Simulation summary

According to DFT-r2SCAN, MoPt₂ in Immm, no. 71 (-1% uniaxial strain parallel to [010]) has a lattice parameter along the a axis of 2.771 Å, a b lattice parameter of 3.916 Å, a cell length c of 8.332 Å, a ρ of 17.86 g/cm^3, an average nearest-neighbour interatomic distance of 2.732 Å and a shortest center-to-vertex distance in the Mo coordination polyhedron of 2.757 Å. In experiments on MoPt2 (Immm), a = 2.748, b = 3.915, c = 8.238 Å (diffraction, on the paper's own axes).
At the DFT-r2SCAN level, MgY₂SiO₆ in R3̄, no. 148 shows an electron effective mass m* of 1.23 m_e.
At the r2SCAN+rVV10 level, Mo₃TaSe₆Te₂ in P2/m, no. 10 shows a mean atomic volume of 22.4 Å³ per atom.
According to MACE-MPA-0 (machine-learned potential), ZrIrCoAl in F4̄3m, no. 216 (+1.2% biaxial strain parallel to (001)) has a mean atomic volume of 15.3 Å³ per atom.
At the WC level, ZnHg₃Te₄ in P4̄3m, no. 215 shows a mean atomic volume of 33.0 Å³ per atom.
According to DFT-r2SCAN, VCrC in P3m1, no. 156 has a density of states within about 0.2 eV of the Fermi energy of 0.548 states/eV per atom and an avg. Fermi velocity vF of 3.657 10⁵ m/s.
According to PET-OMAD-S (machine-learned potential), Hg3STe2 in Imm2 has a wavenumber of the lowest-lying optical phonon at the Brillouin zone centre (negative if imaginary) of 15.29 1/cm.
According to optB86b-vdW, K₂CaHfS₄ in P2/m, no. 10 has a hole eff. mass (directional harmonic avg.) of 0.564 m_e, a GH of 31.13 GPa, a modulus of elasticity (Hill average) of 76.71 GPa, an isotropic Poisson ratio (VRH) of 0.232 and a longitudinal wave speed cL in a polycrystal of 4.939 km s⁻¹.